Task: estimate the PET-OMat-S (machine-learned potential) result for Co2ZrSi6 (P-3m1).
Answer: incompressibility 137 GPa

Q: What does PET-OMat-S (machine-learned potential) give for WVC<sub>2</sub> (#156)?
A: The incompressibility is 216 GPa.

Q: What does PBE give for InAlO3 (R32)?
A: The incompressibility is 187 GPa.

Task: estimate the PET-MAD-S 1.6 (machine-learned potential) result for Ta2WCN2 (Amm2).
Answer: incompressibility 307 GPa

In the lab, Cu (Fm-3m) shows a bulk modulus of 133 GPa (fcc).
Task: estimate the AM05 result for fcc copper.
Answer: incompressibility 164 GPa

Task: estimate the PBEsol result for MgCoNi<sub>2</sub>C (#123).
Answer: incompressibility 202 GPa

Task: estimate the MACE-MPA-0 (machine-learned potential) result for PtNiCu2Al4 (Pmmm) (remark: doubtful: it relaxed to a cell whose proportions differ from the given one's by over 8%).
Answer: incompressibility 146 GPa

Q: What does PET-OMAD-S (machine-learned potential) give for Ag<sub>6</sub>AlSb (#25)?
A: The incompressibility is 96 GPa.

Task: estimate the PET-OMAD-S+D3(BJ) (machine-learned potential) result for Al4SbAs3 (P-43m).
Answer: incompressibility 67 GPa

Q: What does MACE-MPA-0 (machine-learned potential) give for manganese nickel nitride (Mn<sub>3</sub>NiN) (#115) (remark: doubtful)?
A: The incompressibility is 108 GPa.

Q: What does SevenNet-l3i5 (machine-learned potential) give for Al<sub>5</sub>Sb<sub>4</sub>As (#160)?
A: The incompressibility is 51 GPa.

As measured, ZrS2 (P-3m1) has a bulk modulus of 32.7 GPa (powder, synchrotron XRD without pressure medium).
Q: What does LDA give for zirconium disulfide (ZrS<sub>2</sub>) (#164)?
A: The incompressibility is 45 GPa.